We ran SevenNet-l3i5 (machine-learned potential) on FeRhSi (space group P-62m) and found that its formation enthalpy is -0.51 eV/atom.

We ran DFT (PBEsol) on Ti2TaNiPd2Ge3 (space group Amm2, no. 38) and found that its formation enthalpy is -0.64 eV/atom.

We ran PBE+D3(BJ) on a 2D form of AlCl3 (space group C2/m, no. 12) (1 layer) and found that its formation enthalpy is -1.62 eV/atom.

When In2B2AsP3 (space group Pm, no. 6) is calculated with PW91 (remark: doubtful: it includes the strain energy of another functional's geometry), the formation enthalpy is 0.12 eV/atom.

We ran DFT-LDA on Ga2S3 (space group Imm2, no. 44) and found that its formation enthalpy is -0.75 eV/atom. As measured, Ga2S3 (Cc) has a formation enthalpy of -516 kJ/mol (298 K, thermochemical tables).

When ordered Ga0.875Al0.125Sb0.375As0.625 (space group Pm, no. 6) is calculated with DFT (PBEsol), the formation enthalpy is -0.23 eV/atom.

We ran DFT-LDA on a sheet of TaIrTe4 (space group Pmn21) (1 layer) (remark: doubtful: it includes the strain energy of another functional's geometry) and found that its formation enthalpy is -0.16 eV/atom.

We ran SevenNet-0 (machine-learned potential) on GeZrO4 (space group P4/nbm, no. 125) and found that its formation enthalpy is -2.50 eV/atom.

When MgGeO3 (space group C2/m, no. 12) is calculated with MACE-MPA-0 (machine-learned potential), the formation enthalpy is -2.18 eV/atom. Measurements on MgGeO3 (phase not stated) find a formation enthalpy of -1208.3 kJ/mol, or -2.5046 eV/atom (298 K).

We ran PET-OMAD-S (machine-learned potential) on In3PAsSb (space group Cm, no. 8) and found that its formation enthalpy is -0.14 eV/atom.

We ran PET-MAD-S 1.6 (machine-learned potential) on Cs4Sn3PbI12 (space group Im-3m, no. 229) and found that its formation enthalpy is -1.23 eV/atom.

We ran r2SCAN meta-GGA on Al4NiAg3 (space group R-3m, no. 166) (remark: doubtful: it includes the strain energy of another functional's geometry) and found that its formation enthalpy is -0.05 eV/atom.

When HfGeO4 (space group Fmmm) is calculated with MACE-MPA-0 (machine-learned potential), the formation enthalpy is -2.57 eV/atom.

We ran DFT (PBEsol) on AuIn4 (space group Ccce) and found that its formation enthalpy is -0.12 eV/atom.

When CdZn4S5 (space group R3m) is calculated with MACE-MPA-0 (machine-learned potential), the formation enthalpy is -0.76 eV/atom.

We ran r2SCAN+rVV10 on LiNbO3-type GaFeO3 (remark: not the ground state; doubtful: it includes the strain energy of another functional's geometry) and found that its formation enthalpy is -1.89 eV/atom.

We ran DFT (PBE) on Bi2FeRuO6 (space group R3, no. 146) and found that its formation enthalpy is -1.06 eV/atom.

When TiB (space group Pnma) is calculated with PET-MAD-S 1.6 (machine-learned potential), the formation enthalpy is -0.92 eV/atom. In experiments on TiB (Pnma), the formation enthalpy is -0.8229 eV/atom (literature value).

We ran DFT (PBEsol) on HfZr2TiNbN5 (space group Imm2) and found that its formation enthalpy is -1.80 eV/atom.

We ran PET-OMAD-S (machine-learned potential) on ordered In0.5Ga0.5As (space group Cm, no. 8) and found that its formation enthalpy is -0.24 eV/atom.

We ran DFT (PBEsol) on K3BiO3 (space group P213, no. 198) and found that its formation enthalpy is -1.42 eV/atom.

We ran DFT (PBEsol) on ordered BiOI0.75Br0.25 (space group Pm, no. 6) and found that its formation enthalpy is -1.05 eV/atom.

We ran DFT (PBE) on ordered Sc0.75Al0.125In0.125N (space group Cm, no. 8) (remark: doubtful: it includes the strain energy of another functional's geometry) and found that its formation enthalpy is -1.55 eV/atom.

When ordered Mo1.5W0.5Pt3Au3 (space group I4mm, no. 107) is calculated with DFT (PBEsol) (remark: doubtful: it includes the strain energy of another functional's geometry), the formation enthalpy is 0.26 eV/atom.